We ran BEEF-vdW on RuAg in Pmma and found that its volume is 16 Å³/atom.
When tetragonal NbFe2 in I4/mmm, no. 139 is calculated with PET-OMat-S (machine-learned potential), the formation energy is 0.0 eV/atom. In experiments on NbFe2 (P63/mmc), the formation enthalpy is -11.1 kcal/mol (298 K).
When tetragonal AgLaCu in P4/nmm, no. 129 is calculated with PBEsol (remark: doubtful), the resistivity times mean free path, ρλ (along c) is 16.75 10⁻¹⁶ Ω m².
We ran N12 on WTiSn2S8 in C2/m and found that its volume is 22 Å³/atom.
We ran PBEsol+DMFT on PdAu2InSb in P3m1 and found that its calculated band gap is 0.0 eV.
When monoclinic In4Al3P6Sb in Cm, no. 8 is calculated with HSE06, the lowest optical phonon at the zone centre (negative if imaginary) is 56.75 cm⁻¹.
When trigonal ordered Ba0.5Sr0.5PtGa in P-3m1, no. 164 is calculated with PBEsol, the bulk modulus is 66 GPa.
We ran PET-MAD-S 1.6+D3(BJ) (machine-learned potential) on orthorhombic ordered BeTe0.75Se0.25 in Amm2, no. 38 (+3% biaxial strain parallel to (010)) (remark: without LO-TO splitting) and found that its highest zone-center phonon is 503 cm-1.
When cubic Na2PdH6 in Fm-3m, no. 225 (+3% strain along [001], no Poisson relaxation) is calculated with r2SCAN (remark: without LO-TO splitting), the highest zone-center phonon is 1999 cm-1.
When tetragonal BaSrCa2As2O in I4mm, no. 107 (lattice fixed to that of BaSrCa2Sb2O) is calculated with HSE06, the mean distance to the nearest neighbour is 2.792 Å and the mean distance from the As site to its 9 nearest neighbours is 3.410 Å.
We ran PBEsol on monoclinic Cs4AuCuAs2 in C2/m, no. 12 and found that its transverse speed of sound in a polycrystal is 1.008 km/s and its elastic Debye temperature is 104.3 K.
When rhombohedral ordered Mg0.2Zn0.8S0.4Se0.6 in R3m, no. 160 is calculated with HSE06, the calculated smallest direct gap is 2.558 eV.
We ran PET-OMat-S (machine-learned potential) on monoclinic Co2NiIn3 in C2/m, no. 12 and found that its lowest optical phonon at the zone centre (negative if imaginary) is 25.40 cm⁻¹.
We ran LAK on IrCuAl2 in P63mc and found that its volume is 15 Å³/atom.
When KNaC2 in Pmmn is calculated with r2SCAN, the mean electronic relative permittivity is 2.597 and the long-wavelength refractive index (mean over directions) is 1.611.
When hexagonal germanium in P-62m, no. 189 is calculated with r2SCAN, the density of states within about 0.2 eV of the Fermi level is 0.450 states/eV per atom.
When orthorhombic Pb2SnSSe2 in Imm2, no. 44 is calculated with LDA (remark: doubtful: it includes the strain energy of another functional's geometry), the formation energy is -0.5 eV/atom.
When orthorhombic TaWRe2P4 in Fmm2, no. 42 is calculated with PET-OMat-S (machine-learned potential), the shear modulus (Hill average) is 112.8 GPa, the Young's modulus (Hill average) is 288.1 GPa, the Poisson's ratio (Hill average) is 0.277, the longitudinal speed of sound in a polycrystal is 5.481 km/s, the transverse speed of sound in a polycrystal is 3.045 km/s and the elastic Debye temperature is 412.3 K.
When hexagonal ordered LiBaSb0.5As0.5 in P-6m2, no. 187 is calculated with PBEsol, the lowest optical phonon at the zone centre (negative if imaginary) is 62.99 cm⁻¹.
We ran HSEsol on ZnIn2Se4 in R3m (on the lattice of ZnIn2S4) and found that its calculated band gap is 1.2 eV. When unstrained ZnIn2Se4 (thiogallate, I-4) is measured, the band gap is 1.74 eV (300 K, indirect, optical).
When tetragonal Na2HgSiS4 in I-42m, no. 121 is calculated with HSE06, the electron effective mass is 0.26 m_e.
When orthorhombic Cu2TiTe3 in Imm2, no. 44 is calculated with optPBE-vdW, the formation energy is -0.3 eV/atom.
We ran PBEsol on AuAg5 in P-62m and found that its resistivity times mean free path, ρλ (along c) is 9.556 10⁻¹⁶ Ω m².
We ran LDA on CoAg3C6As6 in P-31m (remark: doubtful: it relaxed to a cell whose proportions differ from the given one's by over 8%) and found that its formation energy is 1.5 eV/atom.
When orthorhombic Pt3Ag in Cmmm, no. 65 is calculated with LDA, the formation energy is 0.0 eV/atom.
We ran PET-OMat-S (machine-learned potential) on orthorhombic ordered Sr0.5Ca0.5Ag in Amm2, no. 38 and found that its volume is 30 Å³/atom.
When rhombohedral Ag8SF6 in R-3, no. 148 (+0.5% biaxial strain parallel to (10-10)) is calculated with r2SCANh+SOC, the calculated smallest direct gap is 1.114 eV, the energy relative to the unstrained cell is 0.090 meV/atom and the mean in-plane stress, positive in tension is 0.157 GPa.
When orthorhombic ordered Ga0.25Al0.75N in Amm2, no. 38 (uniaxial strain ε = +1% along [100]) is calculated with DD-RSH-CAM, the calculated smallest direct gap is 5.299 eV. In the lab, Ga0.25Al0.75N (alloy, P63mc) shows a band gap of 5.2 eV (film, doped, 295 K, photoluminescence).
When Ti3Zn2In in Cmmm is calculated with HSE06, the lowest optical phonon at the zone centre (negative if imaginary) is 139.1 cm⁻¹.
When orthorhombic vanadium disilicide in Fddd, no. 70 is calculated with r2SCAN, the lattice constant a is 4.507 Å, the lattice constant b is 7.959 Å, the lattice constant c is 8.365 Å, the density is 4.742 g/cm³, the mean distance to the nearest neighbour is 2.454 Å and the shortest distance from V to its first shell of neighbours is 2.480 Å. Experiment gives VSi2 (hexagonal, P6222) a density of 4.7 g/cm³.
When Ge2P3N in P21 is calculated with SCAN+rVV10 (remark: doubtful: it includes the strain energy of another functional's geometry), the formation energy is 0.2 eV/atom.
We ran PBEsol on tetragonal ordered Mg0.5Hg0.5Te in I-42d, no. 122 (at a pressure of 2 GPa) and found that its lowest optical phonon at the zone centre (negative if imaginary) is 18.67 cm⁻¹.